At the GGA-PBE level, Cs2PbI2Cl2 (I4/mmm) shows a net magnetization of 0.00 μ_B/atom. At the HSE level, NaSmO2 (No. 141) (remark: 4f moments left out) shows a net magnetization of 0.00 μ_B/atom. At the optB88-vdW level, AuAsTe (No. 29) shows a volume per atom of 26.6 Å³/atom. According to r²SCAN, AcF3 (No. 194) has a B_0 of 110 GPa. According to r2SCAN+rVV10, V2WO6 (P-31m) has a ΔE_f of -2.57 eV per atom. At the r²SCAN level, Y2InGa2 (No. 127) shows a volume per atom of 22.9 Å³/atom. At the r2SCAN+rVV10 level, Tl3Hg2Sc2F11 (No. 65) (without spin polarization) shows a volume per atom of 18.5 Å³/atom. At the r²SCAN level, Nb3Si (No. 121) shows a ρ_calc of 7.52 g/cm3, an E_compound − E_competing phases of 46 meV atom⁻¹, an E_coh per atom of 6.44 eV per atom and an electronic DOS g(E_F) of 0.49 per eV per atom. When Nb3Si (Ti3P type, P42/n) is measured, the density is 7.53 g/cm³. According to r²SCAN, MgMn2GeN (P4/mmm) has a volume per atom of 13.8 Å³/atom. At the r2SCAN+U level, Sr4Mn3O10 (No. 64) shows a volume per atom of 12.6 Å³/atom. When it is measured, the volume is 12.58 Å³/atom (293 K, diffraction). At the r2SCAN+rVV10 level, Hf2I3Br (No. 11) shows a volume per atom of 29.9 Å³/atom. At the r2SCAN+U level, KV2F5 (No. 44) shows a volume per atom of 17.7 Å³/atom. At the r2SCAN linear response level, Cr2OCl2 (Fddd) (transition: Néel) shows a Weiss temperature from linear-response exchange parameters of -147 K. At the r²SCAN level, NbF3 (No. 72) shows a calculated min. direct gap of 0.65 eV. According to r²SCAN, ZrTiGe (No. 139) has a ΔE_f of -0.82 eV per atom. According to r2SCAN+rVV10, TlGeBr3 (No. 160) has a ΔE_f of -0.70 eV per atom.